First-principles data

1. Pb3SeOI2 in Cm: r²SCAN (remark: doubtful) directionally averaged hole effective mass (harmonic mean) 1.086 m0
2. GaNi2Ru in P4/mmm, in the unit cell of FeNi2Ga: PBEsol density of states within about 0.2 eV of the Fermi energy 1.300 states/eV per atom, ⟨vF⟩ 2.575 10⁵ m/s, spin polarisation of the electronic states near the Fermi level -6.24 %
3. SnLa4AsTe2 in P2/m: MACE-MPA-0 (machine-learned potential) isotropic shear modulus μ (Hill approximation) 29.28 GPa, Young's modulus (Voigt–Reuss–Hill average) 73.72 GPa, Poisson's ratio νH in the Hill approximation 0.259, longitudinal sound speed in the polycrystalline material 3.809 km/s, polycrystalline transverse sound velocity 2.172 km/s, ΘD (elastic) 222.7 K
4. InKS in Cmcm: B3LYP calculated minimum direct energy gap 1.339 eV
5. KIBr6 in P-1: r²SCAN (remark: doubtful) directionally averaged hole effective mass (harmonic mean) 1.235 m0
6. C20H28Br2O4 in P2_1/c, external pressure of 2 GPa: CHGNet 0.3.0+D3(BJ) (machine-learned potential) volume 7.8 Å³ per atom [observed: C20H28Br2O4 (P21/c) at ambient pressure: volume = 9.72 Å³/atom (100 K, diffraction)]
7. AuScBa2O6 in Fm-3m: PBEsol (remark: doubtful) me* 0.49 m0
8. CoCuAl in P3m1: PBEsol mass per unit volume 6.747 g/cm^3, ⟨dNN⟩ 2.476 Å, cell length a 2.630 Å, unit-cell edge length c 12.28 Å, average Cu-site bond length (12 nearest neighbors) 2.578 Å
9. NiCo3 in R-3m: PBEsol+DMFT largest screened d-shell local moment in the paramagnetic phase 0.732 μB, max. d-shell μ_inst 1.607 μB, QP mass enhancement 2.071
10. InCoRuZr in F-43m: PBEsol calculated band-gap energy 0.00 eV
11. SnPd3Te2Se6 in P1: PET-OMAD-S (machine-learned potential) lowest zone-centre optic mode frequency (negative when imaginary) 54.44 cm⁻¹
12. SrO2 in I4/mmm, under uniaxial strain of +1% in the [100] direction: r²SCAN energy difference ΔE with respect to the unstrained lattice 0.649 meV per atom, uniaxial tensile stress (negative in compression) 1.470 GPa
13. Ge4Si3C in R3m, under biaxial strain of +1.5% in the (11-20) plane: PBEsol volume 19.3 Å³ per atom
14. PbCo4Sc5 in P4/mmm: PBEsol compression modulus 95 GPa
15. AlLaAs2O6 in R-3: DD-RSH-CAM calculated band-gap energy 5.11 eV
16. beta-Zr in Im-3m: vdW-DF2 density of states within about 0.2 eV of the Fermi energy 2.013 states/eV per atom, ⟨vF⟩ 3.801 10⁵ m/s
17. C4H12I4N2 in P-1: evGW0@r2SCAN calculated minimum direct energy gap 4.255 eV
18. fcc Fe in Fm-3m: PBEsol density of states within about 0.2 eV of the Fermi energy 1.617 states/eV per atom, ⟨vF⟩ 3.784 10⁵ m/s, spin polarisation of the electronic states near the Fermi level -8.12 %, largest atomic spin magnetic moment 0.392 μB [observed: ordered moment = 0.7 μB (γ, for Fe, neutron diffraction)]
19. MnFeBaP2 in I-4m2: r²SCAN magnetic moment per atom 0.78 μ_B/atom
20. KHgBr3 in Pm-3m: PBEsol volume 33.4 Å³ per atom
21. InSc6YN8 in C2/m: BLYP directionally averaged hole effective mass (harmonic mean) 0.398 m0
22. Ru2YGeP in I4mm: HSE06 density of states within about 0.2 eV of the Fermi energy 0.269 states/eV per atom
23. GaNb3N in Cmcm, under biaxial strain of +0.8% in the (001) plane: optB88-vdW density of states within about 0.2 eV of the Fermi energy 0.483 states/eV per atom
24. PtP in R-3m, -4.5% (0001) biaxial strain, out-of-plane dimension fixed: optB88-vdW density of states within about 0.2 eV of the Fermi energy 0.571 states/eV per atom, ⟨vF⟩ 5.530 10⁵ m/s
25. SnNiErLi in F-43m: PET-OMat-S (machine-learned potential) heat of formation -0.60 eV atom⁻¹
26. Pd7Hf in Fm-3m, external pressure of 3 GPa: GFN1-xTB (tight binding) longitudinal sound speed in the polycrystalline material 4.079 km/s, polycrystalline transverse sound velocity 1.827 km/s, ΘD (elastic) 241.4 K
27. Nb2Zr2Si3 in C2/m: PBEsol lowest zone-centre optic mode frequency (negative when imaginary) 133.1 cm⁻¹
28. BiO2 in C2/c: r²SCAN shortest Bi nearest-neighbor distance 2.091 Å
29. SnWS2Se2 in R3m, external pressure of 3 GPa: rev-vdW-DF2 volume 20.3 Å³ per atom
30. Ag6Cu in R-3m, external pressure of 10 GPa: OFR2 density of states within about 0.2 eV of the Fermi energy 0.277 states/eV per atom
31. Pt2Hf3S7Se3 in P3m1: LDA calculated band-gap energy 0.00 eV
32. TiGaCr3Se8 in R3m, ferromagnetic alignment: AM05 calculated band-gap energy 0.00 eV